Simulation summary

Formula  Space group  System  Functional  Remark  Result  experiment
DyFe3Co2  P6/mmm  compare: mixture  DFT-LDA  4f levels left out  LDA equilibrium volume 12.64 A^3/atom; energy of formation ΔEf (DFT-LDA) -0.005 eV/atom  -
TiCaSrO4  P4/nmm  compare: mixture  DFT-LDA  -  LDA equilibrium volume 12.40 A^3/atom; energy of formation ΔEf (DFT-LDA) -3.436 eV/atom  -
Mn2HgCd  I4/mmm  compare: mixture  DFT-LDA  -  LDA equilibrium volume 15.68 A^3/atom; energy of formation ΔEf (DFT-LDA) 0.471 eV/atom; maximum atomic moment m_max within the LDA 3.34 μB  -
Pd5Ni2Ca9Li2N4  Pmm2  compare: mixture  DFT-LDA  -  LDA equilibrium volume 16.94 A^3/atom; energy of formation ΔEf (DFT-LDA) -0.749 eV/atom; maximum atomic moment m_max within the LDA 0.41 μB  -
Fe10YGe2  Immm  compare: mixture  DFT-LDA  -  LDA equilibrium volume 11.92 A^3/atom; energy of formation ΔEf (DFT-LDA) -0.069 eV/atom; maximum atomic moment m_max within the LDA 2.01 μB  -
TiFeBa3N4  C2/c  compare: mixture  DFT-LDA  -  LDA equilibrium volume 18.22 A^3/atom; energy of formation ΔEf (DFT-LDA) -1.140 eV/atom; maximum atomic moment m_max within the LDA 1.38 μB  -
cubic Si3N4  -  compare: structure  DFT-LDA  -  LDA equilibrium volume 8.12 A^3/atom; energy of formation ΔEf (DFT-LDA) -1.374 eV/atom  formation enthalpy -776 kJ/mol (powder, oxide melt drop solution calorimetry); Si3N4 (P63/m): volume 10.42 Å³/atom (diffraction)
Na2BeO2  Ibam  compare: mixture  DFT-LDA  -  LDA equilibrium volume 9.71 A^3/atom; energy of formation ΔEf (DFT-LDA) -2.144 eV/atom  Na2BeO2 (P21): volume 11.89 Å³/atom (diffraction)
HPC-Bi2O3  -  compare: structure  DFT-LDA  -  LDA equilibrium volume 14.44 A^3/atom; energy of formation ΔEf (DFT-LDA) -1.429 eV/atom  Bi2O3 (P-421c): volume 16.91 Å³/atom (diffraction); Bi2O3 (P21/c): formation enthalpy -577 kJ/mol (298 K)
Ti5B8N  R-3m  compare: mixture  DFT-LDA  -  LDA equilibrium volume 8.32 A^3/atom; energy of formation ΔEf (DFT-LDA) -1.257 eV/atom  -
Al6CuOs3  P4/mmm  compare: mixture  DFT-LDA  -  LDA equilibrium volume 13.25 A^3/atom; energy of formation ΔEf (DFT-LDA) -0.478 eV/atom  -
PtY  Cmcm  compare: structure  DFT-LDA  -  LDA equilibrium volume 20.91 A^3/atom; energy of formation ΔEf (DFT-LDA) -1.252 eV/atom  PtY (phase not stated): formation enthalpy -208 kJ/mol (298 K, high temperature calorimetry)
Th4NiN4  I4/mmm  compare: mixture  DFT-LDA  -  LDA equilibrium volume 15.92 A^3/atom; energy of formation ΔEf (DFT-LDA) -1.659 eV/atom  -
CdCu3As4  I-42m  compare: mixture  DFT-LDA  -  LDA equilibrium volume 20.06 A^3/atom; energy of formation ΔEf (DFT-LDA) 0.277 eV/atom  -
B2 BaSe  -  compare: structure  DFT-LDA  -  LDA equilibrium volume 28.96 A^3/atom; energy of formation ΔEf (DFT-LDA) -1.968 eV/atom  BaSe (Fm-3m): volume 35.94 Å³/atom (diffraction), formation enthalpy -89 kcal/mol (298.15 K)
VTa2C2  R-3m  compare: mixture  DFT-LDA  -  LDA equilibrium volume 11.45 A^3/atom; energy of formation ΔEf (DFT-LDA) -0.599 eV/atom  -
ThNiBa2O6  Fm-3m  compare: mixture  DFT-LDA  -  LDA equilibrium volume 13.68 A^3/atom; energy of formation ΔEf (DFT-LDA) -2.819 eV/atom  -
CO2-V  -  compare: structure  DFT-LDA  -  LDA equilibrium volume 7.35 A^3/atom; energy of formation ΔEf (DFT-LDA) -1.285 eV/atom  CO2 (Pa-3): volume 14.82 Å³/atom (150 K, diffraction)